r2SCAN0 gives AlB2-type titanium diboride a lattice constant a of 3.010 Å and a lattice constant c of 3.199 Å. As measured, it has a = 3.03, c = 3.21 Å (AlB2 type).
optB88-vdW predicts that orthorhombic CuLa3O2S3 (Pnma, #62) has a lattice constant a of 14.071 Å, a lattice constant b of 3.939 Å and a lattice constant c of 12.545 Å. In experiments on it, a = 14.032, b = 3.934, c = 12.521 Å (diffraction, on the paper's own axes).
vdW-DF2 gives monoclinic Pb2NbO8Se2Cl (P21, #4) a lattice constant a of 8.814 Å, a lattice constant b of 5.569 Å, a lattice constant c of 11.035 Å and a cell angle β of 111.93 degrees.
r2SCAN+D3 gives alpha-strontium phosphate a lattice constant a of 5.365 Å and a lattice constant c of 19.744 Å. In experiments on Sr3(PO4)2 (R-3m), a = 5.39 Å (single crystal, single-crystal diffraction).
r2SCANh gives AlTa4C3 MAX phase a lattice constant a of 3.081 Å and a lattice constant c of 24.592 Å. As measured, it has a = 3.09, c = 23.7 Å (β).
revTPSS gives NaCl-type praseodymium arsenide a lattice constant a of 6.043 Å. Measurements on it find a = 6.009 Å (NaCl type).
rev-vdW-DF2 predicts that KI (Fm-3m) has a lattice constant a of 7.025 Å. Experiment gives it a = 7.05 Å (298 K).
optB88-vdW predicts that orthorhombic beryllium silicon nitride (Pna21, #33) has a lattice constant a of 4.994 Å, a lattice constant b of 5.766 Å and a lattice constant c of 4.699 Å. Experimentally, BeSiN2 (Pna21) has a = 2.869, c = 4.668 Å (mean value; basic cell, superstructure ignored, on the paper's own axes).
PBE+D3 gives tetragonal nickel tantalate (NiTa2O6) (P42/mnm, #136) a lattice constant a of 4.753 Å and a lattice constant c of 9.079 Å. As measured, it has a = 4.722, c = 9.15 Å (tri-rutile, powder, diffraction).
r2SCAN0 gives rock-salt KCl (Fm-3m) a lattice constant a of 6.291 Å. In the lab, KCl (Fm-3m) shows a = 6.28 Å (298 K, x-ray diffraction).
PBE0 predicts that cubic Ru4PrP12 (Im-3, #204) has a lattice constant a of 8.026 Å. In experiments on it, a = 8.042 Å (filled skutterudite).
MS2 predicts that orthorhombic Re3B (Cmcm, #63) has a lattice constant a of 2.878 Å, a lattice constant b of 9.306 Å and a lattice constant c of 7.258 Å. In experiments on it, a = 2.89, b = 9.313, c = 7.258 Å (diffraction, on the paper's own axes).
LAK predicts that akimotoite (magnesium metasilicate) has a lattice constant a of 4.737 Å and a lattice constant c of 13.556 Å. Experimentally, it has a = 4.729, c = 13.559 Å (diffraction).
rVV10 predicts that LiZnP (F-43m) has a lattice constant a of 5.775 Å. In the lab, it shows a = 5.76 Å.
r²SCAN gives hexagonal tantalum diboride a lattice constant a of 3.092 Å and a lattice constant c of 3.308 Å. Experimentally, it has a = 3.098, c = 3.225 Å (C32 (AlB2 type)).
GGA-PBE predicts that wurtz-stannite CdCu2SiS4 has a lattice constant a of 7.667 Å, a lattice constant b of 6.503 Å and a lattice constant c of 6.287 Å. Measurements on it find a = 7.609, b = 6.481, c = 6.249 Å (single crystal, 296 K, single-crystal XRD, on the paper's own axes).